Simulation summary

- CoNi2Al2 intermetallic in Imm2, (010) surface, thickness t = 3.5 Å: GGA-PBE calculated band gap E_g 0.00 eV
- LiCaAlF6 in P312, (11-20) surface, 10.0 Å film: GGA-PBEsol calculated band gap E_g 6.31 eV; vs lab value: bulk LiCaAlF6 (Li2ZrF6 type, P-31c): band gap = 12.65 eV
- magnesium zinc chloride Mg2ZnCl6 in C2/m: HSE06@PBE calculated band gap E_g 6.05 eV
- α-quartz GeO2 in P3121: PBE0@PBE calculated band gap E_g 6.07 eV; vs lab value: band gap = 6.6 eV (hexagonal, quartz type)
- B-Ta2O5 in C2/c, (001) surface, 5.4 Å film: r²SCAN calculated band gap E_g 3.15 eV; vs lab value: bulk Ta2O5 (phase not stated): band gap = 4.0 eV (approximate)
- ScInGa2Al4P8 in Pm: PBE0 calculated band gap E_g 2.57 eV
- demicheleite-(I) (BiSI): GGA-PBEsol calculated band gap E_g 1.65 eV; vs lab value: band gap = 1.59 eV
- AlSe in C2/m: rev-vdW-DF2 calculated band gap E_g 1.26 eV
- scandium gallium oxide ScGaO3 in R3c: HSE06 calculated band gap E_g 5.30 eV
- ZrSSe in P3m1, freestanding sheet, 4 monolayers: LDA calculated band gap E_g 0.31 eV; vs lab value: ZrSSe (P-3m1): band gap = 1.46 eV (single crystal, n-type, approximate)
- ordered Hf0.75Zr0.25Se2 in P-3m1, freestanding sheet, 1L: HSE06@PBE calculated band gap E_g 1.26 eV
- (10-10) C14 YOs2 surface in P6_3/mmc, thickness t = 13.6 Å: GGA-PBEsol calculated band gap E_g 0.00 eV; vs lab value: bulk YOs2 (P63/mmc): band gap = 0 eV (a metal, no gap)
- (100) Ga2AlAsSb2 surface in Imm2, thickness t = 6.4 Å: HSE06@PBE calculated band gap E_g 0.60 eV
- AlInO3 in R3c: PBE+D3(BJ) calculated band gap E_g 2.57 eV
- (11-20) PbSnSTe surface in R3m, thickness t = 8.8 Å: PBE0@PBE calculated band gap E_g 2.07 eV
- GaAl2As2Sb in Imm2: PBE0@PBE calculated band gap E_g 2.30 eV
- alpha-AgF2: PBE+D3 calculated band gap E_g 0.00 eV; vs lab value: band gap = 2.2 eV (alpha-AgF2, ceramic, spectroscopic ellipsometry)
- Al4BP5 in Cm: GGA-PBE calculated band gap E_g 1.21 eV
- magnesium cadmium telluride MgCd2Te3 in P3m1: HSE06@PBE calculated band gap E_g 1.68 eV
- titanium oxide TiO2 in Pnma, (001) surface, thickness t = 9.0 Å: r²SCAN calculated band gap E_g 3.01 eV; vs lab value: bulk TiO2 (phase not stated): band gap = 3.0 eV (bulk)
- metacinnabar (HgS), (110) surface, thickness t = 16.6 Å: HSE06 calculated band gap E_g 1.07 eV; vs lab value: HgS (F-43m): optical gap = 0.54 eV (film, absorption edge from transmission and reflection)
- CoNiAl2 intermetallic in I4/mmm, (100) surface, thickness t = 4.1 Å: GGA-PBE calculated band gap E_g 0.00 eV
- (110) B3 MgSe surface, thickness t = 6.3 Å: HSE06@PBE calculated band gap E_g 3.55 eV; vs lab value: bulk MgSe (zinc blende, F-43m): band gap = 4.05 eV (300 K)
- Cd6TeSSe4 in Cm: PBEsol+D3 calculated band gap E_g 0.32 eV
- In2AlNAs2 in Imm2: r²SCAN calculated band gap E_g 0.00 eV
- KNaY4Cu2S8 in Amm2: PBE0+D3(BJ) calculated band gap E_g 2.56 eV
- In3P2As in I4/mmm: r²SCAN calculated band gap E_g 0.00 eV
- α-quartz SiO2 in P3221, (10-10) surface, 11.4 Å film: r²SCAN calculated band gap E_g 3.17 eV; vs lab value: bulk SiO2 (hexagonal, P3121): band gap = 8.9 eV (direct)
- KCaCO3F in P-6m2: HSE06 calculated band gap E_g 6.23 eV
- RbSO2F in P2_1/m: GGA-PBEsol calculated band gap E_g 4.10 eV
- TlAlPAs in P3m1: PBE0@PBE calculated band gap E_g 1.34 eV
- (11-20) ordered MgS0.5Se0.5 surface in P3m1, thickness t = 4.1 Å: HSE06@PBE calculated band gap E_g 4.19 eV